## YSi2 in P6/mmm, +3.6% uniaxial strain along [1-100]
DFT-LDA results
atomic volume: 18.2 Å^3/atom
experiment: unstrained YSi2 (P6/mmm): volume 17.53 Å³/atom (diffraction)

## TaPt2 in #139
r2SCAN-L results
atomic volume: 16.4 Å^3/atom
experiment: TaPt2 (Cmcm): volume 15.90 Å³/atom (diffraction)